According to r²SCAN, ZrSiC2 in No. 160 (+2.25% uniaxial strain along [0001], other dimensions held) has a static k value of 18.7. According to r²SCAN, Ga2AlPAs2 in P3m1 (+1.5% biaxial strain in the (11-20) plane) (remark: doubtful) has a static k value of 12.1. According to PBE, InScAl2N4 in No. 156 has a static k value of 11.4. At the PBE level, byströmite (magnesium antimonate) (+1.5% biaxial strain in the (001) plane) (remark: doubtful) shows a static k value of 11.5. At the PBEsol level, Ga2Te5 in I4/m (remark: doubtful) shows a static k value of 25.4. According to PBE+U, Mg2CdZnO4 in No. 156 (at 6 GPa) (remark: doubtful) has a static k value of 7.7. At the PBEsol level, Li5SbO5 in No. 12 (-1.5% uniaxial strain along [001]) shows a static k value of 11.0. At the PBEsol level, In2Si2O7 in C2/m (at 6 GPa) shows a static k value of 9.8. According to PBEsol, ordered Hf0.5Zr0.5O2 in No. 119 (+3% shear strain between [110] and [001]) has a static k value of 14.5. In the lab, Hf0.5Zr0.5O2 (alloy, mixed orthorhombic/tetragonal) shows a static permittivity of 36 (298 K, 10 nm ALD film, oxygen-rich (10 s ozone dose), 1 kHz, zero bias, small-signal capacitance). At the PBE level, CdZn3S2Se2 in No. 156 (at 4 GPa) (remark: doubtful) shows a static k value of 9.8. According to PBE, wurtzite magnesium telluride (+2.4% biaxial strain in the (11-20) plane) has a static k value of 8.2. In experiments on unstrained MgTe (β, wurtzite, P63mc), the static permittivity is 6.1. At the PBE+D3(BJ) level, WSSe in No. 187 (-3% biaxial strain in the (0001) plane, other dimensions held) shows a static k value of 13.1. At the PBEsol level, ThO2 (thorium dioxide) in No. 225 shows a static k value of 20.1. As measured, it has a static permittivity of 18.9 (298 K). At the PBEsol level, GaAl2As3 in No. 44 (at 1.5 GPa) shows a static k value of 12.5. According to PBE, ordered Sc0.5Al0.5N in No. 156 (on the lattice of AlGaN2) has a static k value of 10.5. According to PBEsol, orthorhombic sodium tantalate in No. 62 (at 6 GPa) has a static k value of 83.0. Measurements on NaTaO3 (Pnma) at ambient pressure find a static permittivity of 113.8 (polycrystal, microwave measurement at 3.52 GHz). According to PBEsol, layered lithium cobalt oxide in No. 166 (remark: doubtful) has a static k value of 16.2. According to PBE, LiNbO3-type magnesium metasilicate has a static k value of 13.9. Measurements on MgSiO3 (phase not stated) find a static permittivity of 6 (ceramic, at 1 MHz). At the PBEsol level, ordered Ge0.25Si0.75C in No. 156 (-1% biaxial strain in the (0001) plane) shows a static k value of 10.6. According to PBEsol, ScGaN2 in R-3m (on the lattice of ScAlN2) has a static k value of 36.0. According to PBEsol, CsH (cesium hydride) in No. 221 has a static k value of 13.7. According to LDA, Sc2InN3 in No. 164 (+3% biaxial strain in the (0001) plane, other dimensions held) has a static k value of 62.9. According to PBE, K2CdSe2O6 in No. 166 (+0.5% biaxial strain in the (0001) plane) has a static k value of 11.7. According to PBE, GeHf2O6 in No. 21 has a static k value of 4.9.